Calculated properties

WTa2S4Se2 (P-6m2), -1.5% biaxial strain in the (0001) plane; r2SCAN+D3(BJ); N(E) within ~0.2 eV of EF 0.543 states/eV per atom; energy difference ΔE with respect to the unstrained lattice 7.790 meV per atom; avg. in-plane stress (+ = tension) -4.032 GPa
triclinic BaLiSbICl₅ (P1); r2SCAN meta-GGA; average electron effective mass 0.77 m_0
monoclinic Co₂TiHfB₆ (C2/m); r2SCAN+rVV10 (remark: doubtful: it includes the strain energy of another functional's geometry); formation energy -0.72 eV per atom
hexagonal Bi₂SnZr₆ (P6̄2m); PET-OMat-S (machine-learned potential); Voigt–Reuss–Hill shear modulus 35.24 GPa; Hill Young's modulus EH 94.51 GPa; C11 152.7 GPa; C12 82.33 GPa; C13 80.68 GPa; C33 111.7 GPa
tetragonal Ni₂Co₂GeSi (P4/mmm); MACE-MPA-0 (machine-learned potential); Voigt–Reuss–Hill shear modulus 48.12 GPa; Hill Young's modulus EH 131.7 GPa; C11 229.8 GPa; C12 130.7 GPa; C13 136.1 GPa; C33 230.5 GPa
monoclinic NbTe₂, +1.5% (010) biaxial strain; MACE-MPA-0 (machine-learned potential); cell volume per atom 28.3 A^3/atom; vs experimental value: unstrained NbTe2 (C2/m): volume = 26.20 Å³/atom (diffraction)
tetragonal XeF₂ (I4/mmm), under 4 GPa; r2SCAN+D3(BJ) (remark: without LO-TO splitting); top zone-centre optical mode 501 1/cm
wolframite-type WZnO₄, under 10 GPa; HSE06 hybrid DFT; d_max from Zn to its first coordination shell 2.150 Å; relative volume variation -5.419 %
tetragonal WZrGe (P4/nmm); mBEEF; N(E) within ~0.2 eV of EF 0.619 states/eV per atom
tetragonal HgF₂ (P4₂/mnm); MS-B86bl; hole conductivity effective mass (directional harmonic mean) 3.235 m_0
orthorhombic Pb₂Si₂CGe₃ (Cmm2); SOGGA; N(E) within ~0.2 eV of EF 0.366 states/eV per atom
monoclinic Ta₅Zr₃Si₈ (Pm); AM05; N(E) within ~0.4 eV of EF 0.480 states/eV per atom
cubic V₄N (Pm3̄m), +0.5% (110) biaxial strain; MACE-MPA-0 (machine-learned potential); cell volume per atom 12.3 A^3/atom
monoclinic Mg₃Cd₅S₇Te (Cm); M11; calculated bandgap energy 6.95 eV
tetragonal AgErTe₂ (P4̄2₁m), under 2 GPa; DFT (PBEsol); unit cell dimension a 6.802 Å; theoretical density 8.199 g/cm³; mean nearest-neighbor separation 2.856 Å; shortest Ag nearest-neighbour distance 2.832 Å; d_max from Ag to its first coordination shell 2.832 Å; relative volume variation -5.018 %; vs experimental value: AgErTe2 (tetragonal, AgGdTe2 type, P-421m) at ambient pressure: density = 7.6 g/cm³ (single crystal, X-ray)
monoclinic Sc₂O₃ (C2/m); HSE06 hybrid DFT; calculated minimum direct band gap 5.676 eV; vs experimental value: Sc2O3 (Ia-3): band gap = 6.3 eV
tetragonal Mg₂Co₅Fe (I4/mmm); MACE-MPA-0 (machine-learned potential); K0 128 GPa
Ba4Pd (Pm-3m); HSE06 hybrid DFT; softest optical mode frequency at q = 0 (negative if unstable) 43.40 1/cm
tetragonal Cd₄HgS₅ (I4̄); r2SCAN meta-GGA; cell volume per atom 25.6 A^3/atom
rhombohedral ZnAu₄Zr₂Y (R3̄m); r2SCAN meta-GGA; N(E) within ~0.2 eV of EF 0.671 states/eV per atom
hexagonal PdBaAs (P6̄m2); DFT (PBEsol); K0 68 GPa
orthorhombic CCl₂F₂ (Fdd2), under 4 GPa; r2SCAN+D3(BJ); cell volume per atom 15.5 A^3/atom
monoclinic Ru₅Cu₂Ag (Cm); r2SCAN meta-GGA; cell volume per atom 13.5 A^3/atom
trigonal NiCuRb₂Cl₆ (P3̄m1); r2SCAN meta-GGA; cell volume per atom 24.8 A^3/atom